Computed values

crystal & space group & case & measured & functional & remark & result \\
\hline
HfBi2 & Pnma & - & - & DFT-r2SCAN & - & volume 26.5 Å³ per atom \\
SrPdPO6 & P312 & - & - & DFT-HSE06 & doubtful: the average over energy may be far from the value at the Fermi level itself, and can even change the other way & density of states within about 0.2 eV of the Fermi level 0.440 states/eV per atom \\
ScCoGeC & Pmc21 & - & - & DFT (LDA) & - & density of states within about 0.4 eV of the Fermi level 0.583 states/eV per atom \\
ZnGeAs$_2$ & P-4m2 & - & - & PET-OMat-S (machine-learned potential) & - & bulk modulus 59 GPa \\
TaCo$_3$ & P6$_3$/mmc & - & TaCo3 (Pm-3m): volume = 12.36 Å³/atom (diffraction) & DFT-r2SCAN & - & volume 11.7 Å³ per atom \\
SrPbBi$_2$ & P4/mmm & - & - & TM & - & density of states within about 0.2 eV of the Fermi level 0.585 states/eV per atom; mean Fermi velocity 6.980 10⁵ m/s \\
HfTi$_5$Sn$_4$ & P4/m & - & - & PET-OMat-S (machine-learned potential) & - & elastic constant C44 68.87 GPa; Poisson's ratio (Hill average) 0.275; longitudinal speed of sound in a polycrystal 4.886 km/s; transverse speed of sound in a polycrystal 2.724 km/s; elastic Debye temperature 332.5 K \\
C$_2$H$_6$Cl$_5$TaTe & Cmc2$_1$ & under an applied pressure of 1 GPa & C2H6Cl5TaTe (Cmc21) at ambient pressure: volume = 17.25 Å³/atom (100 K, diffraction) & r²SCAN+D3(BJ) & - & volume 16.3 Å³ per atom \\
Hf$_2$TiNb$_3$C$_2$ & P3m1 & - & - & PET-OMat-S (machine-learned potential) & - & volume 16.1 Å³ per atom \\
Ti$_3$Ni$_4$Ge$_4$ & Immm & - & - & DFT-PBEsol & - & volume 13.5 Å³ per atom \\
CaY2Au2AgIn3 & Amm2 & - & - & DFT-r2SCAN & - & density of states within about 0.4 eV of the Fermi level 0.432 states/eV per atom \\
CsSrSb & P6$_3$/mmc & - & - & DFT-PBEsol & - & density 5.035 g/cm³; mean distance to the nearest neighbour 3.517 Å; lattice constant a 5.984 Å; lattice constant c 7.279 Å; mean distance from the Cs site to its 14 nearest neighbours 3.867 Å \\
PbGe$_2$Cl$_6$ & C2/m & ε = -3% along [100], all other strain components zero & - & r²SCAN+rVV10 & - & mean electron mass 0.52 electron masses \\
Ba$_2$CaTe$_3$ & P-3m1 & - & - & OFR2 & - & energy of formation -1.88 eV per atom \\
GaBAs2 & Aem2 & - & - & r²SCAN+rVV10 & - & volume 22.2 Å³ per atom \\
Ti$_5$C$_4$N & Immm & biaxially strained by +1.5% in the (010) plane & - & DFT-r2SCAN & - & volume 10.3 Å³ per atom \\